DFT results

formula, space group, system, functional, remark, result, expt.
Li2HPS4, "P1, No. 1", "uniaxially strained by -3% along [100], zero transverse strain", r2SCANh, -, theoretical VBM–CBM gap 3.61 eV, -
Ga8In4AsPSb10, "Cm, No. 8", -, PET-OMAD-S (machine-learned potential), -, Debye temperature from elastic wave velocities 220.3 K, -
PdTe2 (palladium ditelluride), "Pa-3, No. 205", P = 4 GPa, DFT (r2SCAN), -, length of lattice vector a 6.568 Å; density 8.478 g cm⁻³; mean nearest-neighbor separation 2.715 Å; average nearest-neighbor distance at the 4-coordinate Te site 2.771 Å, "PdTe2 (Cd(OH)2 (C6) type, P-3m1) at ambient pressure: density = 8.33 g/cm³ (single crystal, pycnometry)"
Ni2Ag2In5Bi, "P3m1, No. 156", "(0001) biaxial strain, ε = -1.5%", PBEsol+DMFT, -, largest screened d-shell local moment in the paramagnetic phase 0.068 μB; largest instantaneous d-shell magnetic moment 0.951 μB; mass enhancement m*/m 1.128, -
Ti4CoNi3Si4, "Pm, No. 6", -, DFT (r2SCAN), -, "near-Fermi-level density of states (DOS, window half-width ≈ 0.4 eV) 0.608 states/eV per atom", -
SrO2, I4/mmm, -1% uniaxial strain along [100], DFT-LDA, -, theoretical lowest direct band-gap energy E_dir 2.568 eV, -
RbVN2, Fd-3m, -, hybrid DFT (HSE06), -, cell volume per atom 17.3 Å³ per atom, -
Ca2MgPt4Ge3, "P-4m2, No. 115", -, HISS, -, cell volume per atom 18.8 Å³ per atom, -
Ba4Hf3TiO11, P4mm, -, DFT (r2SCAN), -, theoretical VBM–CBM gap 0.00 eV, -
Cs2Cu2CrTe4, C2/m, -, PET-OMat-S (machine-learned potential), -, E_form -0.48 eV per atom, -
NbO (niobium(II) oxide), "Pm-3m, No. 221", +1.5% uniaxial deformation along [111], PET-OMAD-S (machine-learned potential), -, cell volume per atom 12.3 Å³ per atom, unstrained NbO (Pm-3m): volume = 12.44 Å³/atom (diffraction)
Fe5Co2Ni, "P4/mmm, No. 123", -, DFT (PBEsol), -, E_form 0.01 eV per atom, -
Li3TaO4 (trilithium tantalate), "Pmn2_1, No. 31", -, DFT-LDA, -, electron effective mass m* 0.70 m_e, -
La4Ga2O, "I4/mmm, No. 139", -, MACE-MPA-0 (machine-learned potential), -, E_form -1.18 eV per atom, -
Ti2MoPd, "P4/mmm, No. 123", -, hybrid DFT (HSE06), without LO-TO splitting, highest Γ-point phonon frequency 306 1/cm, -
HfTa3C3Si, "R3m, No. 160", -, SG4, doubtful: it includes the strain energy of another functional's geometry, E_form -0.68 eV per atom, -
Cu2CdSnTe4, "Aem2, No. 39", -, DFT (PBEsol), doubtful: it relaxed to a cell whose proportions differ from the given one's by over 8%, longitudinal sound velocity vl (polycrystalline) 3.351 km s⁻¹; vt (polycrystal) 1.563 km s⁻¹; Debye temperature from elastic wave velocities 169.5 K, -
Nb6AlGa, P-4m2, -, SevenNet-0 (machine-learned potential), -, cell volume per atom 17.6 Å³ per atom, -
LiNbPt2, "P4/mmm, No. 123", "(001) biaxial strain, ε = +2%", DFT (PBEsol), -, "near-Fermi-level density of states (DOS, window half-width ≈ 0.2 eV) 0.602 states/eV per atom; Fermi-surface average of vF 5.382 10⁵ m/s; total energy per atom referenced to zero strain 7.929 meV/atom; average in-plane normal stress (+ tensile, − compressive) 4.081 GPa", -
TaCo, "P4/mmm, No. 123", -, hybrid DFT (HSE06), "doubtful: a missing or small moment may come from starting with too little spin, or none", E_form 0.23 eV per atom, -
TaRh2B4, "Immm, No. 71", -, AM05, -, E_form -0.65 eV per atom, -
La2ZrO2, "I4/mmm, No. 139", -, DFT (r2SCAN), -, "near-Fermi-level density of states (DOS, window half-width ≈ 0.2 eV) 1.447 states/eV per atom", -
WAlCu, "I4mm, No. 107", -, DFT (PBEsol), -, "near-Fermi-level density of states (DOS, window half-width ≈ 0.2 eV) 0.418 states/eV per atom; Fermi-surface average of vF 5.097 10⁵ m/s", -
Hf3Rh2PtAl3, "P-62m, No. 189", -, DFT (r2SCAN), -, cell volume per atom 17.0 Å³ per atom, -
PbZrO3 (lead zirconium oxide), "R-3c, No. 167", -, revTPSS, -, electron effective mass m* 0.40 m_e, -
ZnSi5, Cmmm, -, DFT (PBEsol), -, "near-Fermi-level density of states (DOS, window half-width ≈ 0.2 eV) 0.401 states/eV per atom", -
Co2B, I4/mcm, +1.2% biaxial strain in the (001) plane, DFT (r2SCAN), doubtful, cell volume per atom 8.7 Å³ per atom, unstrained Co2B (I4/mcm): volume = 8.85 Å³/atom (diffraction)
Cs4Pd2Te3Se, "Cmc2_1, No. 36", "ordered, space group Cm, 50% unlike pairs", hybrid DFT (HSE06), -, density 5.381 g cm⁻³; mean nearest-neighbor separation 2.915 Å; length of lattice vector a 8.053 Å; b-axis length 14.04 Å; cell parameter along the c axis 13.17 Å, -
Ni5LiP, "P4/mmm, No. 123", +3% uniaxial deformation along [110], PBEsol+DMFT, -, theoretical VBM–CBM gap 0.00 eV, -
MgTiFe4, F-43m, +0.5% uniaxial strain along [111], DFT (PBEsol), doubtful, "near-Fermi-level density of states (DOS, window half-width ≈ 0.2 eV) 0.739 states/eV per atom; electron spin polarization in an energy window around EF 24.06 %; maximum atom-resolved spin moment 1.553 μB; spin-orbit-induced magnetic anisotropy energy (positive for an easy axis) -0.001 meV/atom; Ku -0.009 MJ/m³; M_orb for the most magnetic atomic species 0.035 μB", -
MoTe2, -, "sheet, +1.6% biaxial strain in its plane", DFT (r2SCAN), -, WF 4.81 eV, -
MnPtNi2, "P4/mmm, No. 123", -, DFT (PBEsol), -, elastic stiffness coefficient c13 165.6 GPa; elastic stiffness coefficient c33 300.2 GPa; elastic stiffness coefficient c44 142.5 GPa; maximum atom-resolved spin moment 3.302 μB; spin-orbit-induced magnetic anisotropy energy (positive for an easy axis) 0.649 meV/atom; Ku 8.585 MJ/m³, -